Within hybrid DFT (HSE06), cubic Li3TaTe4 in P-43m, no. 215 is found to have a computed minimum direct band gap of 2.75 eV and a computed E_gap with SO coupling of 2.38 eV.
Within hybrid DFT (HSE06), orthorhombic lead monoselenide in Cmcm, no. 63 is found to have a computed minimum direct band gap of 1.22 eV. In the lab, PbSe (rocksalt, Fm-3m) shows a smallest direct gap of 0.29 eV (300 K, direct).
Within hybrid DFT (HSE06), orthorhombic titanium orthosilicate in Cmcm, no. 63 is found to have a computed minimum direct band gap of 3.61 eV, a crystal density of 3.55 g/cm^3 and an energy above the lowest-energy combination of other phases of 161 meV/atom.
Within hybrid DFT (HSE06), double perovskite La2NiPtO6 is found to have a computed minimum direct band gap of 3.63 eV, a crystal density of 8.41 g/cm^3 and an energy above the lowest-energy combination of other phases of -47 meV/atom.
Within hybrid DFT (HSE06), pyrochlore gadolinium digermanate is found to have a computed minimum direct band gap of 5.02 eV.
K2ZnSb(SH)S3 in P-1 was studied in hybrid DFT (HSE06), where its computed minimum direct band gap equals 3.79 eV.
Within hybrid DFT (HSE06), CuAlSi2As4 in Pmn21 is found to have a computed minimum direct band gap of 0.85 eV and a computed E_gap with SO coupling of 0.70 eV.
Within r2SCAN+rVV10, trigonal Cs2Cu3Au3S4 in P-3m1, no. 164 is found to have a computed minimum direct band gap of 1.99 eV.
trigonal Mg2CdS3 in P-3m1, no. 164 was studied in hybrid DFT (HSE06), where its computed minimum direct band gap equals 3.02 eV.
Within hybrid DFT (HSE06), rhombohedral ordered Ba0.2Ca0.8O in R-3m, no. 166 is found to have a computed minimum direct band gap of 4.06 eV and a computed E_gap with SO coupling of 3.74 eV.
Within hybrid DFT (HSE06), CaMgAlPN4 in Pc is found to have a computed minimum direct band gap of 4.36 eV.
triclinic Mg5Ta4O15 in P1, no. 1 was studied in hybrid DFT (HSE06), where its computed minimum direct band gap equals 5.26 eV.
Within hybrid DFT (HSE06), LaP5 in P21/m is found to have a computed minimum direct band gap of 0.68 eV.
orthorhombic gallium(II) oxide in Pbca, no. 61 was studied in hybrid DFT (HSE06), where its computed minimum direct band gap equals 3.11 eV and its computed E_gap with SO coupling equals 3.11 eV.
Within hybrid DFT (HSE06), tetragonal NaSrLaW3O12 in I-4, no. 82 is found to have a computed minimum direct band gap of 4.50 eV, a crystal density of 6.36 g/cm^3 and an energy above the lowest-energy combination of other phases of 24 meV/atom.
monoclinic LaGaTe2 in P21/m, no. 11 was studied in r2SCANh, where its computed minimum direct band gap equals 1.70 eV, its computed E_gap with SO coupling equals 1.58 eV, its crystal density equals 6.45 g/cm^3 and its energy above the lowest-energy combination of other phases equals 43 meV/atom.
chalcopyrite silver thioaluminate in I-42d, no. 122 was studied in hybrid DFT (HSE06), where its computed minimum direct band gap equals 3.19 eV. Experimentally, it has a band gap of 3.13 eV (single crystal, room-temperature gap).
monoclinic Bi4As8O17 in Pc, no. 7 was studied in r2SCAN+rVV10, where its computed minimum direct band gap equals 1.93 eV.
Within hybrid DFT (HSE06), rhombohedral ordered Hg0.75Zn0.25F in R-3, no. 148 is found to have a computed minimum direct band gap of 2.36 eV.
Na3Y3HgO7 in R3 was studied in hybrid DFT (HSE06), where its computed minimum direct band gap equals 3.58 eV, its crystal density equals 5.72 g/cm^3 and its energy above the lowest-energy combination of other phases equals 54 meV/atom.
TaW2ReS8 in Cm was studied in hybrid DFT (HSE06), where its computed minimum direct band gap equals 2.08 eV.
Within hybrid DFT (HSE06), hexagonal Ba3Pt2ZrO9 in P63/mmc, no. 194 is found to have a computed minimum direct band gap of 3.69 eV.
Within hybrid DFT (HSE06), rhombohedral Ba3La4O9 in R3, no. 146 is found to have a computed minimum direct band gap of 4.40 eV, a computed E_gap with SO coupling of 4.35 eV, a crystal density of 5.87 g/cm^3 and an energy above the lowest-energy combination of other phases of 47 meV/atom.
dysprosium orthoaluminate perovskite was studied in hybrid DFT (HSE06) (remark: 4f levels left out), where its computed minimum direct band gap equals 7.45 eV.